formula & symmetry & system & lab value & functional & remark & result \\
\hline
SrPbZrTiO6 & Pmm2 & +3% uniaxial strain along [001], other dimensions held & - & PBE & - & directionally averaged hole effective mass (harmonic mean) 0.599 m_0; energy relative to the unstrained structure 2.434 meV atom⁻¹; uniaxial stress (tension positive) 1.963 GPa \\
Li$_{2}$CuBi & Fm$\bar{3}$m, cubic & - & - & LDA & - & ρ$_{calc}$ 7.587 g/cm³; avg. NN distance r$_{NN}$ 2.731 angstrom; a-axis length 6.306 angstrom; Cu-site bond length averaged over the 8 nearest neighbours 2.731 angstrom \\
NaCl-type LaTe & - & - & - & LDA & - & elastic stiffness constant C$_{44}$ 7.16 GPa \\
Ru$_{2}$PbSi & P2$_{1}$, monoclinic & - & - & MACE-MPA-0 (machine-learned potential) & without LO-TO splitting & highest-frequency Γ mode without LO–TO splitting 375 1/cm \\
TiTaMo$_{6}$ & P4/mmm, tetragonal & 1.5 GPa & - & PBE & - & a-axis length 4.484 angstrom; c 6.343 angstrom; ρ$_{calc}$ 10.48 g/cm³; avg. NN distance r$_{NN}$ 2.743 angstrom; shortest Ta–neighbor distance in the first coordination shell 2.753 angstrom; longest Ta–neighbour distance in the first coordination sphere 2.753 angstrom \\
Ni$_{3}$Fe & R$\bar{3}$m, rhombohedral & - & Ni3Fe (Cu3Au type, Pm-3m): ordered moment = 2.99 μB (for Fe, ordered state) & WC & - & density of states within about 0.2 eV of the Fermi energy 1.222 states/eV per atom; average band velocity magnitude at E$_{F}$ 2.696 10⁵ m/s; spin polarization ratio near the Fermi energy -61.20 %; maximum local spin moment 2.354 Bohr magnetons \\
Ca$_{2}$TaTiO$_{6}$ & Fm$\bar{3}$m, cubic & - & - & PBEsol & - & ρ$_{calc}$ 5.582 g/cm³; avg. NN distance r$_{NN}$ 2.114 angstrom; a-axis length 7.840 angstrom; Ca-site bond length averaged over the 12 nearest neighbours 2.772 angstrom \\
Ni2GeSi & Pmc21 & - & - & PBE & - & a-axis length 3.450 angstrom; lattice constant b 5.733 angstrom; c 5.252 angstrom; ρ$_{calc}$ 6.974 g/cm³; avg. NN distance r$_{NN}$ 2.318 angstrom; shortest Si–neighbor distance in the first coordination shell 2.290 angstrom \\
ordered Ga$_{0.5}$Al$_{0.5}$N & P3m1, trigonal & P3m1 ordered phase, 33% dissimilar pairs & - & PBE & - & average volume per atom 11.2 A^3/atom \\
wurtzite InP & - & 3 GPa & InP (F-43m) at ambient pressure: density = 4.81 g/cm³; InP (P63mc): a = 4.142, c = 6.801 Å (nanostructure, X-ray diffraction) & PBE & - & a-axis length 4.137 angstrom; c 6.795 angstrom; ρ$_{calc}$ 4.806 g/cm³; avg. NN distance r$_{NN}$ 2.537 angstrom; P-site bond length averaged over the 4 nearest neighbours 2.539 angstrom \\
Ru2Co2Ni & R3m & on the lattice of Fe2Co2Ni & - & LDA (VWN) & - & calculated bandgap 0.00 eV \\
FeCoPd$_{2}$ & Fm$\bar{3}$m, cubic & at the lattice parameters of FeCoNi$_{2}$ & - & PBEsol & - & avg. NN distance r$_{NN}$ 2.409 angstrom; Pd-site bond length averaged over the 8 nearest neighbours 2.409 angstrom \\
PtSn$_{4}$ & Ccce, orthorhombic & - & volume = 23.39 Å³/atom (diffraction) & PBE & - & average volume per atom 24.7 A^3/atom \\
ordered CdGe$_{0.5}$Si$_{0.5}$O$_{3}$ & R3, rhombohedral & +2.4% [0001] uniaxial strain & - & PBEsol & without LO-TO splitting & highest-frequency Γ mode without LO–TO splitting 705 1/cm \\
ScIn$_{2}$AlO$_{6}$ & R3, rhombohedral & +1% [1$\bar{1}$00] uniaxial strain & - & PBEsol & - & average volume per atom 11.3 A^3/atom \\
Ti$_{2}$WGe$_{6}$ & C222, orthorhombic & +1.5% equibiaxial strain in (001) & - & MACE-MPA-0 (machine-learned potential) & - & average volume per atom 16.1 A^3/atom \\
TiZr$_{2}$Se$_{6}$ & R$\bar{3}$, rhombohedral & - & - & HSE06 & doubtful: the step to a band edge, which was taken from another method's bands, may not hold here & calculated smallest direct gap 1.295 eV \\
NbSnO4 & P2/c & - & - & MACE-MPA-0 (machine-learned potential) & - & formation energy per atom -2.21 eV/atom \\
Ta2NbC3 & P-6m2 & - & - & PET-OMAD-S (machine-learned potential) & - & formation energy per atom -0.26 eV/atom \\
ordered Sn$_{0.5}$Si$_{0.5}$ & Pmma, orthorhombic & - & - & PBE & - & average volume per atom 27.5 A^3/atom \\
Zn$_{4}$HfSiO$_{8}$ & I$\bar{4}$, tetragonal & - & - & mBJ & doubtful & directionally averaged hole effective mass (harmonic mean) 3.211 m_0 \\
Ru$_{3}$O$_{4}$ & Fd$\bar{3}$m, cubic & - & - & CHGNet 0.3.0 (machine-learned potential) & - & lowest zone-center optical phonon frequency (negative if imaginary) -99.11 1/cm \\
MgCu$_{2}$N$_{2}$ & P$\bar{3}$m1, trigonal & - & - & PET-OMAD-S (machine-learned potential) & - & formation energy per atom 0.14 eV/atom \\
TiMo$_{2}$Ni$_{9}$ & R3m, rhombohedral & +0.5% [0001] uniaxial strain & - & PBE & - & density of states within about 0.4 eV of the Fermi energy 0.860 states/eV per atom \\
ZrMo2N3 & Immm & - & - & PET-OMat-S (machine-learned potential) & without LO-TO splitting & highest-frequency Γ mode without LO–TO splitting 618 1/cm \\
CaSc$_{2}$ZrO$_{6}$ & P4/mmm, tetragonal & - & - & SevenNet-0+D3(BJ) (machine-learned potential) & - & lowest zone-center optical phonon frequency (negative if imaginary) -292.7 1/cm \\
ScAl2N3 & P3m1 & -1% biaxial strain in the (0001) plane & - & PBE & - & average volume per atom 11.8 A^3/atom \\
WMo7N8 & P3m1 & - & - & PET-OMat-S (machine-learned potential) & - & average volume per atom 10.1 A^3/atom \\
YIn$_{4}$N$_{5}$ & I4/mmm, tetragonal & - & - & PBEsol & - & lowest zone-center optical phonon frequency (negative if imaginary) 81.66 1/cm \\
ordered Sn$_{0.5}$Si$_{0.5}$O$_{2}$ & I4$_{1}$md, tetragonal & - & - & PBEsol & - & effective mass of electrons 0.28 m_0 \\
BeBr$_{2}$ & P3$_{1}$21, trigonal & - & BeBr2 (Ibam): formation enthalpy = -356 kJ/mol (298 K) & SevenNet-l3i5 (machine-learned potential) & - & formation energy per atom -1.07 eV/atom \\
K$_{2}$HF & P4/mmm, tetragonal & +2% equibiaxial strain in (110) & - & PBEsol & - & a-axis length 3.857 angstrom; c 5.516 angstrom; ρ$_{calc}$ 1.988 g/cm³; avg. NN distance r$_{NN}$ 2.689 angstrom; shortest H–neighbor distance in the first coordination shell 2.689 angstrom; longest H–neighbour distance in the first coordination sphere 2.765 angstrom \\